When ordered Na₀.₅Li₀.₅Ta₀.₅Nb₀.₅O₃ [R3] is calculated with optB88-vdW, the directionally averaged hole effective mass (harmonic mean) is 2.453 m0. When V_Si⁰ in ordered CoGe₀.₂₅Si₀.₇₅ [R3] (supercell of 32 atoms) is calculated with r2SCAN, the mean outward relaxation of the nearest neighbours around the defect is -0.015 angstrom and the displacement d_max of the most displaced host atom is 0.115 angstrom. When a (11-20) slab of Ti₄InC₂Sb [P-6m2] (film thickness 4.8 Å) is calculated with PBE, the surface energy is 1.86 J m⁻². We ran PBE on alpha-iron and found that its net magnetic moment μ is 2.24 μB per atom. Measurements on it find a saturation moment per atom of 2.22 μB (magnetization). We ran r2SCAN+D3(BJ) on Bi_Hf in HfTaTe₄ [P-3m1] (on 1 of 4 sublattice sites) and found that its DOS within ~0.4 eV of E_F is 0.442 states/eV per atom. We ran PBE+D3(BJ) on a sheet of ordered InTe₀.₅Se₀.₅ [R3m] (1L nanosheet) and found that its mean NN distance is 2.755 angstrom, its thickness d from the bottommost to the topmost atom is 5.491 angstrom and its lattice constant a is 4.174 angstrom. When the (11-20) surface of MgHg2S2Se [P3m1] (6.4 Å film) is calculated with HSE06@PBE, the electron affinity is 4.24 eV. We ran PBE on Ga substituting for Si in CaMnSi [P4/nmm] (1 in 8) and found that its DOS within ~0.4 eV of E_F is 0.750 states/eV per atom, its DOS spin polarization near E_F is -21.61 %, its M_tot per cell is 15.96 Bohr magnetons and its largest local spin magnetic moment μ_spin is 2.292 Bohr magnetons. When a sheet of zirconium molybdate [P-3m1] (1L nanosheet) is calculated with LDA (remark: doubtful: it includes the strain energy of another functional's geometry), the formation energy per atom is -2.59 eV per atom. We ran MACE-MPA-0 (machine-learned potential) on Hf₂CN [C2/m] and found that its atomic volume is 12.1 Å³/atom. When a (001) slab of SrMgO₂ [Pnma] (film thickness 5.7 Å) is calculated with MACE-MPA-0 (machine-learned potential), the surface energy is 0.97 J m⁻². We ran WC on the (11-20) surface of MgZnSSe [R3m] (6.0 Å film) (remark: doubtful: it includes the strain energy of another functional's geometry) and found that its surface energy is 0.52 J m⁻². We ran PBE on Mn_Ru in marcasite-type ruthenium diarsenide [Pnnm] (on 1 of 8 sublattice sites) (remark: doubtful) and found that its M_tot per cell is 1 Bohr magnetons. When Sn_S⁰ in tin(IV) sulfide [Fd-3m] (supercell of 24 atoms) is calculated with PBE, the mean outward relaxation of the nearest neighbours around the defect is 0.028 angstrom and the displacement d_max of the most displaced host atom is 0.562 angstrom. When a (10-11) film of nickel subsulphide (≈12 Å thick, Ni → Al substitution at the outermost Ni sites) is calculated with PBE, the work function φ is 5.15 eV. When a (10-10) slab of ε-tantalum mononitride [P-62m] (film thickness 7.5 Å) is calculated with LDA, the work function φ is 4.12 eV. In experiments on TaN (phase not stated), the work function is 4.3 eV (film, approximate, gate metal). We ran PBEsol on W2S3Se [Cm] (remark: doubtful) and found that its electron effective mass m* is 0.51 m0. When a (110) slab of LaB₅P [P4mm] (film thickness 5.9 Å) is calculated with PBE, the work function φ is 4.09 eV. We ran WC on the (110) surface of TaW [Pm-3m] (11.5 Å film) and found that its calculated energy band gap is 0.00 eV. When a (001) slab of fcc titanium (film thickness 10.3 Å) is calculated with PBE, the surface energy is 1.60 J m⁻². In the lab, Ti (P63/mmc) shows a mean surface energy of 1.7 J/m². When TlScF4 [P4/mmm] is calculated with PBEsol, the atomic volume is 17.6 Å³/atom. When Br_S in laurite (ruthenium disulphide) (on 1 of 16 sublattice sites) is calculated with r2SCAN (remark: doubtful: the moment doesn't fit the electron count, so bands are partly filled on this k-mesh), the M_tot per cell is 0.531 Bohr magnetons and the largest local spin magnetic moment μ_spin is 0.182 Bohr magnetons. When the (11-20) surface of L11 NiCu [R-3m] (7.4 Å film) is calculated with PBEsol, the DOS within ~0.2 eV of E_F is 1.018 states/eV per atom, the DOS spin polarization near E_F is -62.87 % and the largest local spin magnetic moment μ_spin is 0.573 Bohr magnetons. When Hᵢ⁰ in ordered Mg₀.₅Zn₀.₅Se [P3m1] (supercell of 36 atoms) is calculated with PBEsol, the displacement d_max of the most displaced host atom is 0.111 angstrom.